| crystal | symmetry | case | lab value | method | remark | calculated minimum direct energy gap [eV] |
|---|---|---|---|---|---|---|
| AlAs (110) surface | - | 10.0 Å thin film | bulk AlAs (zincblende, F-43m): smallest direct gap = 3.02 eV (300 K, earlier measurement quoted from literature) | hybrid DFT (HSE06) | - | 1.907 |
| Sn$_2$PtSSe$_5$ | Cm, monoclinic | - | - | hybrid DFT (HSE06) | - | 1.789 |
| Nb$_2$S$_5$ | Pmmn, orthorhombic | - | - | DFT (r2SCAN) | doubtful: the gap is so narrow that the bands may be crossed or inverted | 0.913 |
| zinc-blende CdS (110) surface | F$\bar{4}$3m, cubic | 16.8 Å thin film | bulk CdS (sphalerite, F-43m): band gap = 2.42 eV (298 K) | DFT (LDA) | - | 1.507 |
| Pb$_5$SSe$_2$Te$_2$ (11$\bar{2}$0) surface | R3m, rhombohedral | 4.4 Å thin film | - | PBE0 | - | 2.620 |
| HfGeO4 | Cmmm | (100) surface, 12.9 Å film | - | HSE06@PBE | - | 2.918 |
| Mg2CdZnO4 | Cm | (010) surface, 5.1 Å film | - | WC | - | 1.735 |
| anatase TiO$_2$ (110) surface | - | 4.0 Å thin film | bulk TiO2 (anatase, I41/amd): smallest direct gap = 3.5 eV | PBEsol+U | - | 2.201 |